compound, space group, expt., theory, volume [Å³ per atom]
Al2SiO5, Cmcm, Al2SiO5 (P-1): volume 9.14 Å³/atom (diffraction), r2SCAN+D3(BJ), 9
ZrAuAg2, Pmm2, -, MS2, 18